DFT results

With GGA-PBEsol, we obtain for InAl₃NAs₃ in #8 (under biaxial strain of +2% in the (001) plane) a strain energy of 5.267 meV/atom and an average in-plane stress (tensile positive) of 2.068 GPa. With DFT-LDA, we obtain for HfPtSe₄ in #164 (under biaxial strain of -2.25% in the (0001) plane) a N(E) within ~0.2 eV of EF of 0.125 states/eV per atom. Calculations on Al₃PAs₂ in #119 (in the Ga₃PAs₂ lattice) with DFT-LDA yield an elastic modulus C33 of 123.9 GPa, an elastic modulus C44 of 56.43 GPa, a Poisson's ratio (Voigt–Reuss–Hill average) of 0.289, a longitudinal acoustic velocity (polycrystalline average) of 6.506 km/s, a transverse elastic wave velocity in the polycrystal of 3.546 km/s and a Debye temperature from elastic wave velocities of 425.3 K. In experiments on unstrained LuAu3Al7 (R-3c), a = 7.991, c = 20.913 Å (diffraction). With r²SCAN, we obtain for LuAu₃Al₇ in #167 (+1% [112̄0] uniaxial strain) a unit-cell edge length a of 8.013 angstrom, a cell length c of 20.86 angstrom, a D_calc of 8.148 g/cm3, a ⟨dNN⟩ of 2.629 angstrom, a shortest Lu–neighbor distance in the first coordination shell of 3.213 angstrom and a maximum distance from Lu to its first-shell neighbors of 3.372 angstrom. With GGA-PBE, we obtain for InGaN₂ in #156 a formation enthalpy of -0.13 eV per atom. With MEAM (force field), we obtain for NiCu₅ in #123 (+1% [100] uniaxial strain) a V/N of 11.7 Å³ per atom. Calculations on aurivilliusite (Hg₂OI) (+1.6% axial strain along [100] at fixed cross-section) with DFT-LDA yield a strain energy of 2.380 meV/atom and a uniaxial stress σ (positive in tension) of 1.932 GPa. With Tersoff (force field), we obtain for SiGe in #156 (at 1 GPa) a V/N of 21.0 Å³ per atom. As measured, BaZr0.5Sn0.5O3 (alloy, Pm-3m) has a band gap of 4.2 eV (UV-vis diffuse reflectance at room temperature). Calculations on Ba₂ZrSnO₆ in #123 with HSE06@PBE yield a calculated Eg^dir of 4.285 eV. With GGA-PBEsol, we obtain for CSi₇ in #38 a lowest optical phonon frequency at Γ (imaginary shown as negative) of 83.64 cm⁻¹. Calculations on MnCo₂Pd in #25 (in the MnCo₂Ni lattice) with GGA-PBE yield a net spin moment of 1.22 μB per atom. Calculations on CoRuAl₂ in #123 (+3% [001] uniaxial strain) with WC yield a N(E) within ~0.2 eV of EF of 0.525 states/eV per atom and a Fermi-surface average of vF of 4.136 10⁵ m/s. With r2SCAN+rVV10, we obtain for HfZrN₂ in #123 a V/N of 11.7 Å³ per atom. As measured, Sn (Fd-3m) has a volume of 34.19 Å³/atom (diffraction). With PBEsol+D3(BJ), we obtain for alpha-tin in #227 a V/N of 33.8 Å³ per atom. With GGA-PBE, we obtain for CSi₂N₄ in #11 an orientationally averaged electronic relative permittivity εr,∞ of 4.753 and an orientationally averaged refractive index in the long-wavelength limit of 2.180. With GGA-PBE, we obtain for CuIn in #166 (at 5 GPa) a V/N of 17.4 Å³ per atom. With GGA-PBE, we obtain for Hf₂RuNi in #139 a V/N of 16.6 Å³ per atom. Calculations on LaCoO₂Te in #25 with CHGNet 0.3.0 (machine-learned potential) (remark: doubtful: it relaxed to a cell whose proportions differ from the given one's by over 8%) yield a V/N of 19.8 Å³ per atom. With PW91, we obtain for Si₂CGe in #6 (at 1.5 GPa) a N(E) within ~0.2 eV of EF of 0.063 states/eV per atom. With MACE-MPA-0 (machine-learned potential), we obtain for K₂MnPI in #46 (remark: not the ground state; without LO-TO splitting) an ω_max(Γ) of 326 cm⁻¹. Calculations on A15 Nb₃Au with GGA-PBE (remark: doubtful: it includes the strain energy of another functional's geometry) yield a formation enthalpy of -0.07 eV per atom. With DFT-LDA, we obtain for HfZr4O10 in I4/m (remark: doubtful) a hole effective mass mh* harmonically averaged over directions of 0.697 m_e. Calculations on ZrTi3Si4 in Pm with r2SCAN+rVV10 (remark: doubtful: it includes the strain energy of another functional's geometry) yield a formation enthalpy of -0.84 eV per atom. With PBE+D3(BJ), we obtain for Sn2CO2 in I-4m2 (remark: doubtful: the gap is so narrow that the bands may be crossed or inverted) a calculated Eg^dir of 0.144 eV.